crystal & space group & case & theory & remark & result & experimental value \\
\hline
Al4 As4 In1 N1 & Imm2, #44 & - & DFT-r2SCAN & - & formation energy -0.59 eV per atom & - \\
SnGe3S4 & Pm & - & GW (G₀W₀@PBEsol) & - & calculated band gap 1.38 eV & Ge0.75Sn0.25S (Pnma): band gap 1.4 eV (nanostructure, diffuse reflectance) \\
Nb4Ti3Mo2 & P-3m1 & - & DFT-r2SCAN & - & density 7.672 g/cm³; mean distance to the nearest neighbour 2.710 Å; lattice constant a 4.620 Å; lattice constant c 8.282 Å; mean distance from the Ti site to its first shell of neighbours 2.954 Å & - \\
La1 Ni4 Si1 & Cmmm, #65 & - & PET-OMat-S (machine-learned potential) & - & volume 14.4 Å³ per atom & - \\
B2 Cd1 & P6/mmm, #191 & - & DFT-HSE06 & - & density of states within about 0.4 eV of the Fermi level 0.176 states/eV per atom & - \\
Ag1 Cu1 Ga2 Se4 & I-4, #82 & at p = 6 GPa & HISS & - & calculated smallest direct gap 2.179 eV & - \\
Pt2Mo-type VNi$_2$ & - & uniaxial strain ∥ [001]: +3% & HSE12s & without LO-TO splitting & highest zone-center phonon 282 cm⁻¹ & - \\
TiZn5 & Cmmm & on the lattice of HfZn5 & DFT-HSE06 & - & lowest optical phonon at the zone centre (negative if imaginary) 94.32 cm⁻¹ & - \\